Q: What does r2SCAN+U+rVV10 give for MoFr$_2$Br$_6$ (space group Fm$\bar{3}$m)?
A: The Mo–Br nearest-neighbor distance is 2.56 Å and the Fr–Br nearest-neighbor distance is 3.82 Å.

Task: estimate the r2SCAN shifted to the HSE06 gap result for WLi$_2$O$_4$-IV.
Answer: index of refraction for b-polarized light (589 nm) 1.99, refractive index along the c axis at 589 nm 2.07 and refractive index along the a axis at 589 nm 2.14
Experiment gives WLi2O4 (R-3) a refractive index of 1.658 (powder, at 589 nm, in the basal plane, grain immersion).

Task: estimate the r2SCAN meta-GGA result for ordered Mg$_{0.5}$Cd$_{0.5}$S (space group P1).
Answer: calculated minimum direct band gap 2.48 eV

Task: estimate the r2SCAN+U result for Ni$_4$Ag$_3$SrO$_{12}$ (space group Im$\bar{3}$).
Answer: CIELAB lightness 63, CIE a* -4, CIELAB b* -1 and metric chroma C*$_{ab}$ 4

Task: estimate the r2SCAN meta-GGA result for Sn$_2$La$_4$Sb (space group I$\bar{4}$2d).
Answer: formation energy per atom -1.06 eV atom⁻¹

Task: estimate the r2SCAN+U result for Ta$_2$CuO$_6$ (space group Imm2).
Answer: average volume of copper atoms by Bader partitioning 9.6 Å^3, average volume of tantalum atoms by Bader partitioning 9.1 Å^3 and average volume of oxygen atoms by Bader partitioning 13.4 Å^3

Task: estimate the r2SCAN meta-GGA result for Pd8In2Ge (space group Immm).
Answer: volume-normalised absorption cross-section of a small spherical particle in water over 400–700 nm 22 μm²/μm³ and volume-normalised absorption cross-section of a small spherical particle in water over 700–1350 nm 5.0 μm²/μm³

Q: What does r2SCAN meta-GGA give for AcH$_2$F (space group P6$_3$/mmc)?
A: The formation energy per atom is -1.94 eV atom⁻¹.

Task: estimate the r2SCAN meta-GGA result for K$_2$S$_2$O$_7$ (space group C2/c).
Answer: incompressibility 27 GPa

Task: estimate the r2SCAN meta-GGA result for Dy$_4$Na$_5$Si$_4$O$_{16}$F (space group I$\bar{4}$) (remark: 4f levels left out).
Answer: calculated minimum direct band gap 5.71 eV

Q: What does HSE06 hybrid DFT give for TiFeO$_3$ (space group Cmcm)?
A: The largest unsigned sphere-projected magnetic moment among iron sites is 3.29 μB.
In experiments on TiFeO3 (R-3), the ordered moment is 4 μB (for Fe, approximate, neutron diffraction).

Q: What does r2SCAN meta-GGA give for ZnPtGe (space group P4/nmm)?
A: The formation energy per atom is -0.35 eV atom⁻¹.

Task: estimate the r2SCAN meta-GGA result for GaCuPd$_2$ (space group P4/mmm).
Answer: interband imaginary permittivity ε″ at 3 eV 12 and interband imaginary permittivity ε″ at 5 eV 6.3

Q: What does r2SCAN+rVV10 give for C$_{18}$H$_{54}$B$_2$P$_2$Si$_4$ (space group P$\bar{1}$)?
A: The m*$_{DOS}$ (electrons) is 0.75 m_0, the conduction band effective density of states N$_c$ at 300 K is 1.6e+19 cm⁻³, the ΔE to next CB is 0.35 eV, the effective mass of a hole (m*$_h$) is 33 m_0, the hole density-of-states effective mass is 13 m_0 and the effective DOS N$_v$ (T = 300 K) is 1.2e+21 cm⁻³.

Q: What does r2SCAN+rVV10 give for Po (space group R-3m)?
A: The ⟨ε$_2$^inter⟩ (800–2500 nm) is 2.2.

Q: What does r2SCAN meta-GGA give for LiTaAs2O6 (space group C2)?
A: The calculated minimum direct band gap is 4.24 eV and the bandgap calculated with spin–orbit coupling (SOC) is 4.12 eV.